Simulation summary

- CuAu-ordered AlGaAs2 (P-4m2), +1.5% biaxial strain in the (110) plane: GGA-PBE (remark: doubtful) mean high-frequency relative permittivity 12.70
- alpha-CaF$_{2}$: PBE+D3(BJ) mean high-frequency relative permittivity 2.286, n$_{avg}$ (long-wavelength limit, mean over directions) 1.512, refractive index difference n$_{e}$ − n$_{o}$ 0.000 [lab value: electronic permittivity = 2.044 (fluorite, 200 K), refractive index = 1.43 (typical value); CaF2 (Fm-3m): size of the birefringence = 0.0025 (evaporated film, from columnar microstructure, optic axis normal to film)]
- cubic AlP: GGA-PBE mean high-frequency relative permittivity 8.157, n$_{avg}$ (long-wavelength limit, mean over directions) 2.856, refractive index difference n$_{e}$ − n$_{o}$ 0.000 [lab value: electronic permittivity = 7.6 (zincblende, 300 K), refractive index = 2.97 (at the band gap energy)]
- rock-salt PbTe (No. 225), biaxially strained by +0.5% in the (001) plane: GGA-PBEsol (remark: doubtful) mean high-frequency relative permittivity 29.82, n$_{avg}$ (long-wavelength limit, mean over directions) 5.460 [lab value: unstrained PbTe (Fm-3m): electronic permittivity = 33 (approximate value), refractive index = 5.5 (at 10600 nm, 298 K)]
- MgBr2 (P42/mnm): PBEsol+D3(BJ)-ATM mean high-frequency relative permittivity 3.731
- zinc-blende BN, at 3 GPa: GGA-PBE mean high-frequency relative permittivity 4.606, n$_{avg}$ (long-wavelength limit, mean over directions) 2.146, refractive index difference n$_{e}$ − n$_{o}$ 0.000 [lab value: BN (F-43m) at ambient pressure: electronic permittivity = 4.5; BN (hexagonal layered (hBN), P63/mmc) at ambient pressure: size of the birefringence = 0.9 (single crystal, at 250 nm, optically negative, imaging spectroscopic ellipsometry); BN (zincblende, F-43m) at ambient pressure: refractive index = 2.117 (nominally at 540-590 nm)]
- tetragonal BaTiO$_{3}$, keeping the PbTiO$_{3}$ lattice: GGA-PBEsol mean high-frequency relative permittivity 5.967, n$_{avg}$ (long-wavelength limit, mean over directions) 2.443, refractive index difference n$_{e}$ − n$_{o}$ -0.206 [lab value: unstrained BaTiO3 (P4mm): electronic permittivity = 5.4, refractive index = 2.4 (average), size of the birefringence = 0.064 (single crystal, at 600 nm)]
- c-BP: r2SCAN+D3(BJ)-ATM mean high-frequency relative permittivity 8.737 [lab value: electronic permittivity = 8.2 (zinc-blende)]
- trigonal Cu$_{2}$InAlO$_{4}$ (No. 164): GGA-PBEsol (remark: doubtful) mean high-frequency relative permittivity 5.553
- cubic Cs$_{2}$HfF$_{6}$ (No. 225), at 5 GPa: GGA-PBE mean high-frequency relative permittivity 2.401, n$_{avg}$ (long-wavelength limit, mean over directions) 1.549, refractive index difference n$_{e}$ − n$_{o}$ 0.000
- CuAu-ordered GaP$_{0.5}$As$_{0.5}$ (No. 115), keeping the Al$_{2}$PAs lattice: GGA-PBE (remark: doubtful) mean high-frequency relative permittivity 12.56, n$_{avg}$ (long-wavelength limit, mean over directions) 3.544
- monoclinic Al$_{4}$AsPSb$_{2}$ (No. 6): GGA-PBE (remark: doubtful) mean high-frequency relative permittivity 10.80, n$_{avg}$ (long-wavelength limit, mean over directions) 3.286
- zinc-blende CdS (No. 216): GGA-PBEsol (remark: doubtful) mean high-frequency relative permittivity 6.434, n$_{avg}$ (long-wavelength limit, mean over directions) 2.537 [lab value: electronic permittivity = 5.27 (zincblende), refractive index = 2.5 (hawleyite, at 589 nm)]
- monoclinic YSc$_{4}$InN$_{6}$ (No. 8): GGA-PBEsol (remark: doubtful) mean high-frequency relative permittivity 10.39, n$_{avg}$ (long-wavelength limit, mean over directions) 3.224
- monoclinic ordered Ge$_{0.75}$Sn$_{0.25}$O$_{2}$ (No. 10): GGA-PBEsol (remark: doubtful) mean high-frequency relative permittivity 4.550, n$_{avg}$ (long-wavelength limit, mean over directions) 2.133
- rock-salt CsCl: PBE+D3(BJ) mean high-frequency relative permittivity 2.424, n$_{avg}$ (long-wavelength limit, mean over directions) 1.557, refractive index difference n$_{e}$ − n$_{o}$ 0.000 [lab value: refractive index = 1.531 (rock-salt, at 656 nm, high-temperature phase); CsCl (phase not stated): electronic permittivity = 2.6 (square of refractive index, labelled sodium D line)]